First-principles data

Si3C2 (#8) by PET-OMAD-S (machine-learned potential) -> E_f 0.41 eV atom⁻¹
Tl3AsSe2S (Cm) by PBEsol -> E_f -0.27 eV atom⁻¹
fcc Cu, (001) face, 19.6 Å slab by PBEsol -> mean density of states in a window of roughly ±0.2 eV centred on EF 0.326 states/eV per atom
CaNi2Si (#194), (10-10) face, 3.4 Å slab by LDA -> work function Φ 4.04 eV
face-centered cubic Pt by PBE -> direction-averaged Drude plasma frequency 8.451 eV, directionally averaged resistivity–mean free path product 3.616 10⁻¹⁶ Ω m²; vs expt.: plasma energy = 5.15 eV (fcc, optical)
Zr2Nb3C2N3 (#8) by LDA -> mean density of states in a window of roughly ±0.4 eV centred on EF 0.335 states/eV per atom
GaAl2As3 (#119), (100) face, 10.0 Å slab by PBE -> E_vac − E_CBM 4.43 eV
antifluorite Mg2Sn, (110) face, 7.1 Å slab by SevenNet-0 (machine-learned potential) -> surface energy 0.59 J/m²
ordered Ge0.5Sn0.5O2 (#65), (010) face, 6.6 Å slab by PBEsol -> IP 7.72 eV
CrB-type SrSi (Cmcm), (001) surface, 8.1 Å film by PBE -> work function Φ 2.95 eV
ordered Si0.125Ge0.875 (#35), (110) biaxial strain, ε∥ = -1% by HSE06 -> computed widest gap in the density of states around EF 0.767 eV, computed energy of the lowest unoccupied state relative to the highest occupied state 0.767 eV
V2AlC MAX phase, B_C center, 1-in-8 replacement by r2SCAN+D3(BJ)-ATM -> energy of substitution 0.83 eV
SnSSe (#186), S_i^{0} center, 24-atom supercell, +1.6% in-plane biaxial strain, (0001)-oriented in the ordered crystal's frame by PBE+D3(BJ) -> max. displacement of host atoms 0.531 Å
AlGa2As3 (P3m1), (11-20) surface, 4.0 Å film by LDA -> IP 5.44 eV
KTaO3 (#221), N_O center, 4.17% N substitution by PBEsol -> total magnetic moment per cell 1 μ_B, largest single-site spin moment (m_max) 0.499 μ_B
chalcopyrite AgGaSe2 (#122) by PBE -> computed lowest direct bandgap 0.194 eV; vs expt.: band gap = 1.8 eV (powder, optical band gap)
Ta2WCN2 (#38), (010) face, 17.5 Å slab by PBEsol -> work function Φ 4.27 eV
GaAl2AsSb2 (#156) by r2SCAN (remark: doubtful: it includes the strain energy of another functional's geometry) -> E_f -0.33 eV atom⁻¹
B1 MgO, (110) face, 7.5 Å slab by PW91 (remark: doubtful: it includes the strain energy of another functional's geometry) -> surface energy 2.17 J/m²; vs expt.: MgO (Fm-3m): mean surface energy = 1.15 J/m² (surface enthalpy, heat of solution)
Al12As9SbP2 (#6) by HSE06 -> computed widest gap in the density of states around EF 1.967 eV, computed energy of the lowest unoccupied state relative to the highest occupied state 1.967 eV
zinc-blende GaAs (F-43m), (110) surface, 8.1 Å film by PET-OMAD-S (machine-learned potential) -> surface energy 0.64 J/m²; vs expt.: surface energy = 0.86 J/m² (zinc-blende, (110) face)
2H-SnS2 (#164), 2D sheet, 1-layer by r2SCAN+D3(BJ) -> IP 7.08 eV; vs expt.: SnS2 (P-3m1): ionisation energy = 6.44 eV (single crystal, 300 K, slight surface contamination, possible band bending, XPS)
rhombohedral graphite (C) (#166), 2D sheet, 4-layer by rev-vdW-DF2 -> computed E_gap 0.00 eV; vs expt.: C (graphene, P6/mmm): band gap = 0.0 eV (monolayer)
InAl2As2Sb (#44), (100) face, 6.3 Å slab by LDA (remark: doubtful: it includes the strain energy of another functional's geometry) -> surface energy 0.79 J/m²
CdSnF6 (R-3), neutral Cd-on-Sn antisite, under +1.2% of biaxial strain in the (0001) plane, 32-atom cell by r2SCAN (remark: doubtful) -> total magnetic moment per cell 2 μ_B
Li2MgSnGe2 (#160) by PET-MAD-S 1.6 (machine-learned potential) (remark: without LO-TO splitting) -> highest optical phonon frequency at Γ 321 cm^-1
2H-WSSe (P63mc), sheet, 1 layer by HSE06 -> computed E_gap 2.20 eV; vs expt.: WSSe (P3m1): optical gap = 1.9 eV (film, 1 layer, 0 K, photoluminescence)
ordered PbSe0.5Te0.5 (#166), (11-20) face, 4.4 Å slab by PBE -> IP 4.70 eV
Hf2Zr3MoN6 (#6) by r2SCAN -> mean density of states in a window of roughly ±0.4 eV centred on EF 0.363 states/eV per atom
3C-SiC (#216) by PET-MAD-S 1.6 (machine-learned potential) -> E_f -0.34 eV atom⁻¹; vs expt.: formation enthalpy = -62.7 kJ/mol (3C, 298 K)
AlVO4 (I-4m2) by HSE06 -> computed E_gap 1.63 eV
Ti2Nb3CN4 (#71) by SevenNet-0 (machine-learned potential) -> E_f -1.17 eV atom⁻¹